Calculated properties

| Formula | Symmetry | System | experiment | Theory | Remark | Result |
|---|---|---|---|---|---|---|
| pyrite-type CdS₂ | - | - | - | LDA | - | volume 20.1 Å³ per atom |
| trigonal Mo2 S3 Se1 | P3̄m1 | - | Mo2 S3 Se1 (alloy, P63/mmc): optical gap = 1.79 eV (1 layer, photoluminescence) | LDA | - | calculated band gap 0.47 eV |
| orthorhombic Mg1 O4 Sn3 | Amm2 | - | - | PBEsol | doubtful | hole mass (harmonic mean over directions) 0.985 m_e |
| rhombohedral Fe2 Pt3 | R3̄m | -1% (0001) biaxial strain | - | LDA | - | density of states within about 0.2 eV of the Fermi level 1.290 states/eV per atom; spin polarisation near the Fermi level -26.93 %; largest spin moment on one atom 2.616 μB; energy relative to the unstrained cell 4.615 meV/atom; mean in-plane stress, positive in tension -2.131 GPa |
| Hf1 Mo1 Se2 Te2 | - | 2D slab | - | HSEsol | doubtful: differences from other cells or methods may come from unequal k-meshes, smearings or other settings | net moment 0.29 μB per atom |
| SrLaFeO4 | Cmcm | - | - | PW91 | - | volume 13.5 Å³ per atom |
| In2AlP2As | P3m1 | - | - | PET-OMat-S (machine-learned potential) | - | elastic constant C44 28.36 GPa |
| orthorhombic Cd1 Mg1 O4 Zn2 | Amm2 | - | - | PET-OMat-S (machine-learned potential) | without LO-TO splitting | top optical phonon 556 cm⁻¹ |
| La-123 (Ba₂LaCu₃O₇) | - | - | - | vdW-DF2 | doubtful | density of states within about 0.4 eV of the Fermi level 0.429 states/eV per atom |
| rhombohedral Ba1 F4 Hg1 | R3̄m | external pressure of 2 GPa | - | PBE0@PBE | - | calculated band gap 5.16 eV |
| GaAlNAs | P3m1 | -3% biaxial strain in the (0001) plane | - | r²SCAN | - | volume 15.8 Å³ per atom |
| C15 YAl₂ | - | - | - | PBEsol | - | lowest optical phonon at the zone centre (negative if imaginary) 160.0 cm⁻¹ |
| cubic perovskite BaRuO3 | Pm-3m | at 4 GPa | - | PBEsol | - | density of states within about 0.2 eV of the Fermi level 0.713 states/eV per atom; spin polarisation near the Fermi level 2.85 %; largest spin moment on one atom 0.546 μB |
| trigonal In3 O14 Si2 Sr3 Ta1 | P321 | - | - | r²SCAN | doubtful: the cell is unstable against strain in DFT | shear modulus (Hill average) 16.55 GPa; Young's modulus (Hill average) 46.96 GPa; elastic constant C11 122.3 GPa; elastic constant C12 88.31 GPa; elastic constant C13 65.11 GPa; elastic constant C33 189.8 GPa |
| tetragonal Cr1 O6 Os1 | P4/mbm | -1% (001) biaxial strain | - | PBEsol | - | volume 11.6 Å³ per atom |
| orthorhombic Fe2 Pd1 Pt1 | Pmmm | - | - | EAM (force field) | - | lowest optical phonon at the zone centre (negative if imaginary) 81.78 cm⁻¹ |
| cubic Ba1 O6 Sr1 Ti2 | Fm3̄m | - | - | MACE-MPA-0+D3(BJ) (machine-learned potential) | - | volume 12.5 Å³ per atom |
| AlN | P-6m2 | at 3 GPa | AlN (F-43m): smallest direct gap = 5.93 eV (film, spectroscopic ellipsometry) | HSE06 | - | calculated smallest direct gap 2.774 eV |
| cubic Ba1 Nb1 O6 Sr1 Zr1 | F4̄3m | - | - | PBEsol | - | volume 13.8 Å³ per atom |
| orthorhombic Co1 Ni1 Pd1 Ru1 | Pmmm | -1.5% (001) biaxial strain | - | PET-OMat-S (machine-learned potential) | - | energy relative to the unstrained cell 5.326 meV/atom; mean in-plane stress, positive in tension -4.609 GPa |
| orthorhombic Ga1 In3 P4 | Pmmm | external pressure of 4.5 GPa | - | PET-OMAD-S (machine-learned potential) | - | volume 18.6 Å³ per atom |
| CuPt-ordered Ga₂AsSb | R3m | - | - | PET-OMat-S (machine-learned potential) | - | lowest optical phonon at the zone centre (negative if imaginary) 49.82 cm⁻¹ |
| monoclinic Al3 Ga1 O12 Zn6 | Cm | ε_[001] = +1%, uniaxial | - | r²SCAN | - | calculated smallest direct gap 1.968 eV |
| monoclinic In1 Pt1 Ru1 Sb1 | Cm | +2.4% (001) biaxial strain | - | SevenNet-l3i5 (machine-learned potential) | - | volume 20.1 Å³ per atom |